Simulation summary

formula, symmetry, system, functional, remark, cell volume per atom [A^3/atom], experiment
tetragonal In3Ru, "P42/mnm, tetragonal", "(110) biaxial strain, ε = +1.5%", BLYP, -, 25.5, -
cubic Mo5Ti3, "Im-3m, cubic", -, r2SCAN+rVV10, -, 15.5, -
orthorhombic ordered Cd0.75Hg0.25Se, "Pmm2, orthorhombic", -, HSE06, -, 29.2, -
tetragonal ordered LiMg0.5Cd0.5P, "P-4m2, tetragonal", -, PBEsol+D3(BJ), -, 17.3, -
rhombohedral Al2NP, "R3m, rhombohedral", at 8 GPa, vdW-DF3-opt2, -, 14.2, -
cubic ordered Ta2.75Nb0.25Cr, "Pm-3m, cubic", -, r2SCAN, -, 16.4, -
KTlPb2Br6, R3, -, PBEsol, -, 37.2, -
tetragonal Co2OS, "I-42d, tetragonal", -, r2SCAN, not the ground state; doubtful, 12.1, -
rhombohedral LaO3Y, "R-3, rhombohedral", "(11-20) biaxial strain, ε = -0.75%", PBEsol, -, 15.5, -
orthorhombic F8TlV, "Amm2, orthorhombic", -, PBEsol, -, 13.5, -
6R-Se2Ta, -, "ε_[11-20] = +1%, uniaxial", r2SCAN+D3(BJ), -, 22.0, unstrained Se2Ta (P63/mmc): volume 21.75 Å³/atom (diffraction)
hexagonal Bi2CaHfO6, "P-6m2, hexagonal", -, SevenNet-l3i5 (machine-learned potential), -, 16.1, -
orthorhombic CdSnTe4Zn2, "Aem2, orthorhombic", -, PBEsol, -, 33.2, -
tetragonal CuNi3Pt4, "P4/mmm, tetragonal", at 10 GPa, r2SCAN, doubtful, 12.7, -
triclinic C24H16F4I2N2, "P-1, triclinic", "ε_[010] = +2.4%, uniaxial", PET-OMat-S+D3(BJ) (machine-learned potential), doubtful: it relaxed to a cell whose proportions differ from the given one's by over 8%, 11.5, "unstrained C24H16F4I2N2 (P-1): volume 11.66 Å³/atom (173 K, diffraction)"
Ga2Al2PSb3, C2, -, TM, -, 26.2, -
tetragonal AgTl5, "I4/mcm, tetragonal", -, PBEsol, -, 27.4, -
rhombohedral Co2Ga4NiY, "R-3m, rhombohedral", -, r2SCAN, -, 14.9, -
tetragonal CNVZr, "P4mm, tetragonal", -, PBEsol, -, 10.6, -
γ′-Co3Ta, -, -, r2SCAN, -, 11.7, volume 12.36 Å³/atom (diffraction)
BiSF, P63mc, -, HSE06+D3(BJ), -, 20.7, -
orthorhombic Nb5PdTaTi, "Immm, orthorhombic", "ε_[100] = -2.4%, uniaxial", r2SCAN, -, 17.3, -
rhombohedral AlGa2LuNi4, "R-3m, rhombohedral", "(10-10) biaxial strain, ε = +1%", HSE06, -, 14.1, -
Ag2CdSnSe3Te, Ama2, -, PBEsol, -, 28.6, -